First-principles data

At the GGA-PBE level, Zr2CrCd3 (space group Pc) shows a density of 7.35 g/cm³, an energy above competing phases of 250 meV/atom, a cohesive energy of 2.98 eV/atom and a states at Fermi level of 0.65 per eV per atom.

At the HSE level, Tc₂LaNaO₆ (space group R32) shows a net moment of 0.00 μB per atom.

According to r2SCAN+rVV10, Ga₃CuLa₂ (space group P6/mmm) has an energy of formation of -0.64 eV per atom.

According to r²SCAN, Be₂NbH₉ (space group P6̄) has a net moment of 0.00 μB per atom.

At the PBE+U level, Cs2TlMnCl6 (space group R-3m) shows an energy of formation of -1.69 eV per atom.

According to r²SCAN, Ir₂RuB₂ (space group R3m) has a shear modulus of 98.7 GPa and a Young's modulus of 268 GPa.

According to GGA-PBE, Nd₄N₂S₃ (space group Pnnm) (remark: 4f moments left out) has a net moment of 0.00 μB per atom.

According to r2SCAN+rVV10, LaC₉ (space group P3̄m1) has a density of 3.95 g/cm³, a cohesive energy of 7.46 eV/atom and a states at Fermi level of 0.23 per eV per atom.

At the r²SCAN level, CuLaSb₂ (space group P4/nmm) shows a volume of 25.1 Å³ per atom.

According to r2SCAN+rVV10, TaCsS₃ (space group Cmc2₁) has an energy of formation of -1.37 eV per atom.

According to r2SCAN+rVV10, PdNiHg₂S₄ (space group C2/c) has a volume of 20.1 Å³ per atom.

According to GGA-PBE, orthorhombic HfEuO₃ has a volume of 13.8 Å³ per atom.

At the r²SCAN level, Cu₂Ba₃S₂F₄ (space group Cmmm) shows a theoretical gap's slope with the logarithm of the volume of 0.79 eV, a gap's slope with pressure of -16.7 meV per GPa and a theoretical least direct gap's slope with the logarithm of the volume of 0.79 eV.

According to AFQMC on the volume (with the RPA's size correction and r2SCAN's curve), CdAl2GeN4 (space group Pmn21) has a volume by AFQMC of 11.75 Å³ per atom and a bulk modulus by AFQMC of 182 GPa.

According to r2SCAN+U, NiRe2O8 (space group P-3m1) (remark: the magnetic order is undecided) has a net moment of 0.18 μB per atom.

According to a learned potential, which relaxed it where DFT didn't, KCrBr3 (space group Cc) has a volume, as a learned potential alone relaxes it of 29.07 Å³ per atom, a formation energy, as a learned potential alone relaxes it of -1.371 eV per atom and an energy above rivals, as a learned potential alone relaxes it of 20 meV per atom.

At the r²SCAN level, FeLiO₂ (space group Cccm) shows a net moment of 0.00 μB per atom.

According to HSE, ScZnYO₄ (space group R3m) has a volume of 13.2 Å³ per atom.

According to r²SCAN, Pd₂MnLu₂ (space group Immm) has a largest atomic moment of 4.04 μB, a magnetisation of 0.00 T, a size of the spin polarisation at Fermi level of 0.0 % and a lead of parallel spins over the best other order of -52.2 meV per magnetic atom.

According to r²SCAN, Ni₃La₄O₉ (space group Immm) has a net moment of 0.00 μB per atom.

According to r2SCAN+rVV10, Cu2ZnSnS4 (space group I-4) has a bulk modulus of 81 GPa. In experiments on it, the bulk modulus is 74 GPa (ordered kesterite, 300 K, high-pressure powder XRD).

According to r²SCAN, BaBe2B2O6 (space group P42/nmc) has a theoretical band gap of 4.46 eV.

At the r²SCAN level, Al₃Ru₂Re₃V₂ (space group R3̄m) (no spin) shows a volume of 13.7 Å³ per atom.

At the r2SCAN+rVV10 level, RhBiS (space group P2₁3) shows a density of 9.79 g/cm³, an energy above competing phases of -77 meV/atom and a cohesive energy of 4.34 eV/atom. When it is measured, the density is 9.88 g/cm³ (pyrite-type derivative, 298 K, X-ray density).

At the r2SCAN+U level, CeIBr2 (space group Cmcm) shows a bulk modulus of 15 GPa.

At the r²SCAN level, Ni₂ScYSi₄ (space group Pmma) shows a theoretical band gap of 0.00 eV.

According to r2SCAN+U+rVV10, WCoMgCl₇ (space group C2/m) has an energy of formation of -1.38 eV per atom.

According to GGA-PBE, IrNbSi (space group F4̄3m) has a net moment of 0.00 μB per atom.

According to r²SCAN, WCrSr₂O₆ double perovskite (space group I4/m) has a volume of 12.0 Å³ per atom.

At the r²SCAN level, Ca₆Na₂O₇ (space group P3̄m1) shows a density of 3.00 g/cm³, an energy above competing phases of 45 meV/atom and a cohesive energy of 5.10 eV/atom.

At the r²SCAN level, AlNi₂ (space group P6₄22) shows an energy of formation of -0.41 eV per atom.

At the r²SCAN level, Pd₁₁Hf₈ (space group P4mm) shows a density of 12.57 g/cm³, a cohesive energy of 5.71 eV/atom and a states at Fermi level of 0.554 per eV per atom.